According to DFT (r2SCAN), Ti3VC4 (Cmmm) has a theoretical density of 5.14 g cm⁻³, an energy relative to competing phases of 14 meV atom⁻¹, a crystal binding energy relative to isolated atoms of 7.02 eV per atom and a DOS at the Fermi level of 0.29 per eV per atom.
At the DFT (r2SCAN) level, the (20-23) TiW4C5 surface (P63/mmc) shows a surface formation energy of 3.62 J m⁻².
At the r2SCAN+rVV10 level, NaIn7Sb7 (P-3m1) shows a modulus of elasticity in shear of 18 GPa and an E of 47 GPa.
At the DFT (r2SCAN) level, Ca8Pt (Fm-3m) (element: Pt) shows an E_surf for the lowest-energy termination of the most easily formed face of 0.45 J m⁻², a work function of the most stable termination of the lowest-energy surface of 2.96 eV and a Pt fraction of the lowest-energy surface in top view of 7 %.
According to DFT (r2SCAN), Sc7In2B10Bi (P3m1) has an average volume per atom of 13.6 Å^3/atom.
At the DFT (r2SCAN) level, the (100) MnFe6Co surface (P4/mmm) shows a surface formation energy of 2.44 J m⁻².
According to DFT (r2SCAN), the (001) ZrTi4N6 surface (Cmcm) has a work function φ of 3.99 eV.
According to DFT (r2SCAN), BaSc2Zr3C5 (C2/m) has a theoretical density of 4.52 g cm⁻³, a crystal binding energy relative to isolated atoms of 6.53 eV per atom and a DOS at the Fermi level of 0.289 per eV per atom.
According to r2SCAN+rVV10, the (101) ZrNiGe surface (Pnma) (spin polarization neglected) has a work function φ of 3.58 eV.
According to r2SCAN+rVV10, Bi3Te2S (P-3m1) has a modulus of elasticity in shear of 19 GPa and an E of 47 GPa.
At the DFT (r2SCAN) level, Ca2Hf7O16 (R-3) shows a fully quasi-harmonic mean linear thermal expansivity at T = 300 K computed with r2SCAN of 7.6 ppm/°C and a r²SCAN fraction of the positive part of CTE(300 K) compensated by modes with γi < 0 of 0.00 %.
At the DFT (r2SCAN) level, Ba6Ti5OS15 (C2221) shows a formation energy from the elements of -2.10 eV per atom.
According to DFT (r2SCAN), La3Fe2Sb6 (Cmme) has a formation energy from the elements of -0.80 eV per atom.
At the r2SCAN+U level, Fe9O10 (P-1) shows a theoretical density of 5.55 g cm⁻³ and an energy relative to competing phases of 42 meV atom⁻¹.
At the hybrid DFT (HSE06) level, Cs2ZnTe2 (P42/mcm) shows a calculated direct band gap of 2.93 eV.
At the hybrid DFT (HSE06) level, ZnSiS3 (C2/m) shows a calculated band gap of 3.84 eV.
At the DFT (r2SCAN) level, Ni5Al6 (Immm) shows an average formation energy E_f for a vacancy set of 1.13 eV.
According to DFT (r2SCAN), CuFe2O4 (P4122) has a modulus of elasticity in shear of 63 GPa and an E of 169 GPa. As measured, CuFe2O4 (phase not stated) has a Young's modulus of 150 GPa (298 K, approximate).
According to DFT (r2SCAN), Ta2Co5Ir (P4/mmm) has a maximum atomic magnetic moment μ_max of 1.39 μ_B, a magnetic polarization J of 0.43 T, an abs(P(EF)) of 79 % and an energy advantage of parallel spin alignment over the best alternative arrangement of 10.9 meV per magnetic atom.
At the r2SCAN+U level, NaCuO2 (Cmcm) shows an area-weighted mean surface energy from the Wulff construction of 0.45 J m⁻², a largest {hkl} Wulff area fraction of 72 %, a flatness of the equilibrium crystal shape of 2.2, an elongation ratio of the Wulff shape of 2, a sphericity of the Wulff shape of 0.71 and a formation energy E_f of 5 nm NPs of -1.070 eV per atom.
At the DFT (r2SCAN) level, LaBe12Si (Fm-3c) shows a modulus of elasticity in shear of 112 GPa and an E of 250 GPa.
According to DFT (r2SCAN), BiAl40N39 (Cm) has a magnetic moment of 0.00 Bohr magnetons per atom.
According to RPBE, the (0001) Eu2Pd3Ag14 surface (R-3m) has a DFT-RPBE adsorption energy E_ads of O of -0.42 eV, an adsorption energy of CO calculated with the RPBE functional of -0.88 eV and a relative adsorption energy Ead(O) − Ead(CO) at the RPBE level of 0.46 eV.
According to DFT (r2SCAN), TiInB (P-6m2) has a crystal binding energy relative to isolated atoms of 5.04 eV per atom and a DOS at the Fermi level of 0.349 per eV per atom.
At the DFT (r2SCAN) level, Zn2As2O7 (C2/c) shows a theoretical density of 4.84 g cm⁻³, an energy relative to competing phases of 0 meV atom⁻¹ and a crystal binding energy relative to isolated atoms of 4.08 eV per atom.
According to DFT (r2SCAN), Fe2Au (I4/mmm) has a modulus of elasticity in shear of 38 GPa and an E of 106 GPa.
At the DFT (r2SCAN) level, NaTaO3 (R-3c) shows a calculated direct band gap of 3.25 eV. In experiments on NaTaO3 (Pnma), the optical gap is 4.0 eV (at room temperature, from the onset of optical absorption).
According to DFT (r2SCAN), Sr6ZrO8 (Fm-3m) has a bulk modulus of 93 GPa.
At the HSE06+D3 level, Bi2O(SeO3)(SeO4) (P-1) shows a magnetic moment of 0.00 Bohr magnetons per atom.
At the DFT (r2SCAN) level, Lu3Ru4Ge13 (Pm-3n) shows a magnetic moment of 0.00 Bohr magnetons per atom.
According to hybrid DFT (HSE06), CsCuUTeS2 (Cmcm) has a calculated direct band gap of 1.60 eV.
According to a learned potential (on structures that it relaxed and DFT didn't), scheelite-type LuAsO4 (ion: H, by: interstitial, directions: 3) has a MLFF-predicted migration energy Em for 3D diffusion of H_i of 0.58 eV.